First-principles data

At the r²SCAN level, Nb2MnIn (space group P4/mmm) shows a V/N of 18.0 Å^3/atom. According to r²SCAN, Na2Si3P3 (space group C2/m) has a V/N of 21.4 Å^3/atom. According to r²SCAN, V4Sn2CN (space group P-3m1) has a V/N of 13.6 Å^3/atom. According to r²SCAN+rVV10, C14H10CuN6O4 (space group Cc) has a V/N of 10.7 Å^3/atom. At the r²SCAN level, ScNbSi (space group P4/nmm) shows a V/N of 18.6 Å^3/atom. As measured, C14N4Cl4F6 (P-1) has a volume of 13.59 Å³/atom (100 K, diffraction). At the r²SCAN+rVV10 level, C14N4Cl4F6 (space group P-1) shows a V/N of 13.2 Å^3/atom. At the r²SCAN+rVV10 level, C16H14Cl3N3O (space group P-1) shows a V/N of 10.5 Å^3/atom. According to r²SCAN, YFe11Si (space group C2/m) has a V/N of 13.1 Å^3/atom. At the r²SCAN+U level, Zn3Fe2Al4O12 (space group C2/m) shows a V/N of 9.9 Å^3/atom. At the r²SCAN level, TaMn2Co3 (space group Cmmm) shows a V/N of 12.7 Å^3/atom. According to r²SCAN+rVV10, C10H16FeN6O2 (space group Cc) has a V/N of 9.2 Å^3/atom. At the r²SCAN level, Mg4PtCu (space group I422) shows a V/N of 18.1 Å^3/atom. According to r²SCAN+rVV10, Rb2As2Se3S (space group P1) has a V/N of 32.1 Å^3/atom. According to r²SCAN+U, FrNiInF6 (space group Imma) has a V/N of 17.1 Å^3/atom. At the r²SCAN+U+rVV10 level, FeNpBr6 (space group P-31m) shows a V/N of 31.7 Å^3/atom. At the r²SCAN+rVV10 level, AuS (space group C2/m) shows a V/N of 21.2 Å^3/atom.